We ran HSE06 on Sr4SbTe2Cl (space group I4/mmm) (biaxial ε∥ = +2.4%, (100) plane) and found that its theoretical minimum direct band gap is 1.901 eV.
We ran GW (G0W0@PBE) on SnPS3 (space group R-3) (-3% axial strain along [11-20] at fixed cross-section) and found that its theoretical minimum direct band gap is 2.479 eV.
We ran evGW@r2SCAN on beryllium monoxide (space group P42/mnm) (+2% (110) biaxial strain, out-of-plane dimension fixed) and found that its theoretical minimum direct band gap is 10.64 eV. Measurements on unstrained BeO (P63mc) find a band gap of 10.6 eV.
We ran HISS on monochlorogermane (space group Cmc21) (pressurized to 6 GPa) and found that its theoretical minimum direct band gap is 6.581 eV.
When MgHgGe2As3P (space group P1) is calculated with HSE06, the theoretical minimum direct band gap is 0.920 eV and the harmonic mean of the directional hole effective masses is 0.161 m0.
When wurtzite aluminium arsenide (pressurized to 4 GPa) is calculated with HSE06, the theoretical minimum direct band gap is 2.719 eV. When AlAs (zincblende, F-43m) at ambient pressure is measured, the smallest direct gap is 3.02 eV (300 K, earlier measurement quoted from literature).
We ran HSE06 on In2Al3As3P2 (space group R3m) (-0.5% biaxial strain in the (0001) plane) and found that its theoretical minimum direct band gap is 2.212 eV.
We ran HISS on Ga3AlN4 (space group R3m) and found that its theoretical minimum direct band gap is 4.478 eV. In the lab, Ga3AlN4 (alloy, P63mc) shows a band gap of 3.95 eV (film, 106 nm, 300 K, spectroscopic ellipsometry).
We ran vdW-DF-C09 on Rb2MgCdF6 (space group Fm-3m) (+2.25% (001) biaxial strain, out-of-plane dimension fixed) and found that its theoretical minimum direct band gap is 4.941 eV.
When Li9NSe3 (space group Pm-3m) is calculated with HSE06, the theoretical minimum direct band gap is 3.217 eV.
When SrCuAgGeS3Se (space group P1) is calculated with HSE06 (remark: doubtful: this method may have relaxed the cell to another structure than the given one), the theoretical minimum direct band gap is 2.087 eV.
When ZnS (space group P3m1) (+1.8% shear strain between [0001] and [1-100]) is calculated with r²SCAN, the theoretical minimum direct band gap is 2.714 eV. In experiments on unstrained ZnS (zinc blende, F-43m), the band gap is 3.7 eV.